DFT results

MgHgSeS (space group R3m), (11-23) surface by r²SCAN+rVV10 -> surface energy 0.61 J/m^2
IrNbSi(10-10) surface (space group P-62m) by r2SCAN meta-GGA -> surface energy 2.52 J/m^2
delta-Ce11O20 by r2SCAN meta-GGA -> volume 14.7 A^3/atom [lab value: volume 14.75 Å³/atom (diffraction)]
Nb2Zr3Ge3 (space group P6_3/mcm) by r2SCAN meta-GGA -> incompressibility 148 GPa
Ga16Ge8SeS7 (space group I-4) by r²SCANh -> calculated energy gap including spin-orbit interaction 1.62 eV, ρ 4.69 g/cm^3, decomposition energy ΔEd (compound minus competing phases) 9 meV atom⁻¹
Hf5N2 (space group C2/c), pH: 7 by a Pourbaix diagram (r²SCAN, with tabulated energies of ions and oxides) -> thermodynamic driving force for aqueous decomposition at pH 7 and a potential of 0 V 3.69 eV/atom, mole fraction of constituent elements other than O and H leached or evolved as gas at 0 V, pH 7 29 %, V(O-containing solid products)/V(parent) at pH 7, E = 0 V 1.5
Au5Cu4(411) surface (space group I4/mmm) by r2SCAN meta-GGA -> surface energy 1.15 J/m^2
hexaiodobenzene (C6I6) by r²SCAN+rVV10 -> incompressibility 16 GPa [lab value: bulk modulus 10.3 GPa (high-pressure powder X-ray diffraction)]
Mg2TiIr3 (space group Cmmm) by RPBE -> E_ads(C) from RPBE 1.21 eV
La3Ba2Si3O12F (space group P6_3/m) by r2SCAN meta-GGA -> ΔEf -3.54 eV/atom
Ac2Ra2O5 (space group Cmce) by HSE06 hybrid DFT -> total magnetic moment per atom 0.00 Bohr magnetons per atom
Y2CaS2F4 (space group I4/mmm) by r2SCAN meta-GGA -> ΔEf -3.65 eV/atom
froodite (Bi2Pd) by DFT (PBEsol) -> total magnetic moment per atom 0.00 Bohr magnetons per atom
ScCsSe2 (space group R-3m) by r²SCAN+rVV10 -> volume 28.7 A^3/atom
beta′-MoO3 by r²SCAN+U+rVV10 -> ρ 4.69 g/cm^3, decomposition energy ΔEd (compound minus competing phases) -46 meV atom⁻¹ [lab value: MoO3 (molybdite, Pnma): density 4.71 g/cm³ (299 K, X-ray density)]
InSrF5 (space group C2/c) by r²SCAN+rVV10 -> total magnetic moment per atom 0.00 Bohr magnetons per atom
Al4Nb2Sc (space group I4/mmm) by r2SCAN meta-GGA -> ρ 4.51 g/cm^3, decomposition energy ΔEd (compound minus competing phases) 17 meV atom⁻¹, cohesive energy of the solid 4.91 eV/atom, density of states at the Fermi level 0.36 per eV per atom
Hf2ZnAl3 (space group R-3m), (0001) surface by r2SCAN meta-GGA -> surface energy 1.95 J/m^2
chalcopyrite AgTlS2 by r2SCAN meta-GGA -> ρ 6.07 g/cm^3, decomposition energy ΔEd (compound minus competing phases) 7 meV atom⁻¹, cohesive energy of the solid 2.94 eV/atom, density of states at the Fermi level 0.01 per eV per atom
TmAgW2O8 (space group P2/c) by an optimally tuned hybrid (remark: 4f levels left out) -> calculated energy gap 4.46 eV
åkermanite-type CoSr2Si2O7, neutral O-site vacancy, O-rich by r²SCAN+U -> ΔEf 5.66 eV
Sc2NiIr5B2 (space group P4/mbm), (110) surface, another cut, no spin by r2SCAN meta-GGA -> surface energy 2.46 J/m^2
wolframite-type TaScO4, neutral Ta-site vacancy by r2SCAN meta-GGA -> change in total supercell magnetisation on introducing a vacancy 1 μ_B
ZnCu2SiSeS3 (space group Cm) by r²SCAN+rVV10 -> total magnetic moment per atom 0.00 Bohr magnetons per atom